DFT results

1. Sn2ZrBa3O9 (space group #123): SevenNet-l3i5 (machine-learned potential) (remark: without LO-TO splitting) top optical phonon 667 cm⁻¹
2. ordered Hg0.5Zn0.5S0.75Se0.25 (space group #156): LDA (remark: without LO-TO splitting) top optical phonon 325 cm⁻¹
3. NbRb3O8 (space group #121): PBEsol (remark: without LO-TO splitting) top optical phonon 911 cm⁻¹ [expt.: highest zone-centre phonon 838 cm⁻¹ (powder, Raman)]
4. ordered In1.5Al0.5O3 (space group #146), -3.6% (0001) biaxial strain, out-of-plane dimension fixed: MACE-MPA-0 (machine-learned potential) (remark: without LO-TO splitting) top optical phonon 693 cm⁻¹
5. SiO2 (space group #33), +1.6% axial strain along [001] at fixed cross-section: non-SCC DFTB (tight binding) (remark: without LO-TO splitting) top optical phonon 1182 cm⁻¹ [expt.: unstrained SiO2 (P42/mnm): highest zone-centre phonon 966.2 cm⁻¹ (Raman)]
6. SbSBr (space group #62), (001) biaxial strain, ε = +2.25%: PBE+D3(BJ) (remark: without LO-TO splitting) top optical phonon 315 cm⁻¹
7. berndtite (SnS2) (space group #164), uniaxially strained by -0.5% along [1-100]: PBE+D3(BJ) (remark: without LO-TO splitting) top optical phonon 336 cm⁻¹ [expt.: unstrained SnS2 (P-3m1): highest zone-centre phonon 339 cm⁻¹ (single crystal, room-temperature far-infrared reflectivity)]
8. Pt2YGdSb2 (space group #160): PET-OMat-S (machine-learned potential) (remark: without LO-TO splitting) top optical phonon 181 cm⁻¹
9. InYN2 (space group #166): SevenNet-l3i5 (machine-learned potential) (remark: without LO-TO splitting) top optical phonon 546 cm⁻¹
10. SnZnSeTe (space group Pm): PET-OMat-S (machine-learned potential) (remark: without LO-TO splitting) top optical phonon 220 cm⁻¹
11. CuPTe2 (space group #115): SevenNet-0 (machine-learned potential) (remark: without LO-TO splitting) top optical phonon 251 cm⁻¹
12. ordered Sn0.5Ge0.5O (space group #129), (001) biaxial strain, ε = +1.5%: rev-vdW-DF2 (remark: without LO-TO splitting) top optical phonon 509 cm⁻¹